First-principles data

Task: estimate the r2SCAN+rVV10 result for Ge3Se3SnTe [Pm] (+2.4% biaxial strain in the (001) plane).
Answer: lattice parameter a 4.839 Å, b 4.044 Å, c lattice constant 10.96 Å, theoretical density 5.431 g cm⁻³, ⟨dNN⟩ 2.620 Å and shortest Sn–neighbor distance in the first coordination shell 2.761 Å

Task: estimate the DFT-r2SCAN result for AgCu2In5 [Cm] (-2.4% biaxial strain in the (001) plane).
Answer: lattice parameter a 9.169 Å, b 3.086 Å, c lattice constant 11.82 Å, theoretical density 8.174 g cm⁻³, ⟨dNN⟩ 2.800 Å and shortest Ag–neighbor distance in the first coordination shell 2.831 Å

Task: estimate the DFT-PBEsol result for AsGeNiZr [P4/nmm] (at 2 GPa).
Answer: lattice parameter a 3.699 Å, c lattice constant 9.064 Å, theoretical density 7.967 g cm⁻³, ⟨dNN⟩ 2.528 Å, shortest Zr–neighbor distance in the first coordination shell 2.759 Å and longest Zr–X distance (X = first-shell neighbor) 2.997 Å

Q: What does HSE06+D3 give for S4Se4TiZr3 [P3m1] (+1% uniaxial strain along [1-100])?
A: The lattice parameter a is 7.366 Å, the c lattice constant is 6.102 Å, the theoretical density is 4.461 g cm⁻³, the ⟨dNN⟩ is 2.529 Å, the shortest S–neighbor distance in the first coordination shell is 2.452 Å and the longest S–X distance (X = first-shell neighbor) is 2.549 Å.

Q: What does r2SCAN+rVV10 give for Nb2SSe9Sn3 [P3m1] (+3% biaxial strain in the (0001) plane)?
A: The lattice parameter a is 3.801 Å, the c lattice constant is 30.23 Å, the theoretical density is 5.641 g cm⁻³, the ⟨dNN⟩ is 2.679 Å, the shortest Nb–neighbor distance in the first coordination shell is 2.664 Å and the longest Nb–X distance (X = first-shell neighbor) is 2.665 Å.

Q: What does DFT-r2SCAN give for C8HfMo2TaZr4 [C2/m]?
A: The lattice parameter a is 11.19 Å, the b is 6.455 Å, the c lattice constant is 6.471 Å, the theoretical density is 8.802 g cm⁻³, the ⟨dNN⟩ is 2.260 Å and the ∠(a, c) of the conventional cell is 125.2 °.

Q: What does DFT-PBEsol give for fcc Pd?
A: The lattice parameter a is 3.878 Å, the theoretical density is 12.12 g cm⁻³ and the ⟨dNN⟩ is 2.742 Å.
In the lab, it shows a = 3.89 Å (cubic) and a density of 12 g/cm³ (at STP).

Q: What does DFT-r2SCAN give for NaSbZn [P4/nmm]?
A: The lattice parameter a is 4.421 Å, the c lattice constant is 7.423 Å, the theoretical density is 4.810 g cm⁻³, the ⟨dNN⟩ is 2.916 Å, the shortest Sb–neighbor distance in the first coordination shell is 2.762 Å and the longest Sb–X distance (X = first-shell neighbor) is 2.762 Å.
Measurements on it find a = 4.442 Å.

Task: estimate the DFT-r2SCAN result for Ag3CuRu2 [Amm2] (-0.75% biaxial strain in the (001) plane).
Answer: lattice parameter a 4.635 Å, b 2.700 Å, c lattice constant 14.77 Å, theoretical density 10.59 g cm⁻³, ⟨dNN⟩ 2.696 Å and shortest Ru–neighbor distance in the first coordination shell 2.689 Å

Task: estimate the DFT-r2SCAN result for BCrO4 [I-4].
Answer: lattice parameter a 4.507 Å, c lattice constant 7.294 Å, theoretical density 2.842 g cm⁻³ and ⟨dNN⟩ 1.507 Å

Task: estimate the DFT-HSE06 result for wolframite-type GaTaO4 [P2/c] (+1% biaxial strain in the (010) plane).
Answer: lattice parameter a 4.642 Å, b 5.522 Å, c lattice constant 5.013 Å, theoretical density 8.132 g cm⁻³, ⟨dNN⟩ 1.935 Å and shortest O–neighbor distance in the first coordination shell 1.902 Å
When GaTaO4 (P2/c) is measured, a = 4.593, b = 5.569, c = 4.965 Å (298 K, synchrotron powder XRD, on the paper's own axes).

Q: What does DFT-r2SCAN give for Cu4KS3 [P4/mmm] (-1% biaxial strain in the (001) plane)?
A: The lattice parameter a is 3.812 Å, the c lattice constant is 9.438 Å, the theoretical density is 4.715 g cm⁻³, the ⟨dNN⟩ is 2.438 Å, the shortest Cu–neighbor distance in the first coordination shell is 2.292 Å and the longest Cu–X distance (X = first-shell neighbor) is 3.028 Å.
Experiment gives unstrained Cu4KS3 (Cu4KS3 type, P4/mmm) a = 3.899, c = 9.262 Å. Experiment gives unstrained Cu4KS3 (tetragonal, P4/mmm) a density of 4.565 g/cm³ (X-ray density).

Q: What does DFT-r2SCAN give for Ag4Ca5Pd [P4/mmm]?
A: The lattice parameter a is 3.640 Å, the c lattice constant is 18.34 Å, the theoretical density is 5.044 g cm⁻³ and the ⟨dNN⟩ is 3.148 Å.

Q: What does DFT-r2SCAN give for MnO [Cm] (at 2 GPa)?
A: The lattice parameter a is 5.560 Å, the b is 3.374 Å, the c lattice constant is 8.356 Å, the theoretical density is 4.652 g cm⁻³, the ⟨dNN⟩ is 2.018 Å and the shortest O–neighbor distance in the first coordination shell is 2.014 Å.
In the lab, MnO (Fm-3m) at ambient pressure shows a density of 5.4 g/cm³ (298 K).

Q: What does DFT-r2SCAN give for C2ScTa [Pmmn]?
A: The lattice parameter a is 3.203 Å, the b is 4.527 Å, the c lattice constant is 6.477 Å, the theoretical density is 8.837 g cm⁻³, the ⟨dNN⟩ is 2.221 Å and the shortest Sc–neighbor distance in the first coordination shell is 2.267 Å.

Q: What does DFT-r2SCAN give for B1 AsIn?
A: The lattice parameter a is 5.686 Å, the theoretical density is 6.854 g cm⁻³, the ⟨dNN⟩ is 2.843 Å, the shortest As–neighbor distance in the first coordination shell is 2.843 Å and the longest As–X distance (X = first-shell neighbor) is 2.843 Å.
Experimentally, AsIn (F-43m) has a density of 5.66 g/cm³ (300 K).